First-principles data

Within TASK, Al4NP2Sb [Pm] (Pm order with 46% unlike pairs) is found to have a calculated E_gap of 0.00 eV.

Within sX-LDA, rhombohedral La2MgSe6Si [R-3, rhombohedral] is found to have a calculated E_gap of 0.86 eV.

Experiment gives PbSb2O6 (P-31m) an optical gap of 3.54 eV (taking the edge as indirect, at an unstated temperature, by diffuse reflectance, on a powder). Within HSE06@PBE, PbSb2O6 [P-31m] (+0.75% uniaxial strain along [1-100]) is found to have a calculated E_gap of 3.03 eV.

Measurements on ScCo2 (MgCu2 type, Fd-3m) find a band gap of 0 eV (a metal, no gap). ScCo2 [Fd-3m] (spins ferromagnetic) was studied in DFT-r2SCAN, where its calculated E_gap equals 0.00 eV.

monoclinic V2FeCo3 intermetallic [C2, monoclinic] ((001) biaxial strain, ε_∥ = +4.5%, ε_⊥ = 0) was studied in DFT-r2SCAN (remark: doubtful), where its calculated E_gap equals 0.00 eV.

Within HSE06@PBE, cubic HfOS [P213, cubic] (-1.5% uniaxial strain parallel to [001]) is found to have a calculated E_gap of 4.02 eV.

monoclinic AsS4Ti [P2/m, monoclinic] was studied in rVV10, where its calculated E_gap equals 0.00 eV.

GaAl7P2As6 [Pm] (+1% biaxial strain in the (100) plane) was studied in M06-2X, where its calculated E_gap equals 4.10 eV.

Within DD-r²SCANH, C5H8O3S2 [P21/c] (at 1 GPa) is found to have a calculated E_gap of 5.72 eV.

Within DFT-HSE06, monoclinic Pd5Mg intermetallic [C2/m, monoclinic] is found to have a calculated E_gap of 0.00 eV.

Within DFT-HSE06, WTiCrC3 [P-6m2] (P-6m2 order with 14% unlike pairs) is found to have a calculated E_gap of 0.00 eV.

tetragonal Cu2HgS4Si [I-42m, tetragonal] was studied in DD-r²SCANH, where its calculated E_gap equals 1.36 eV.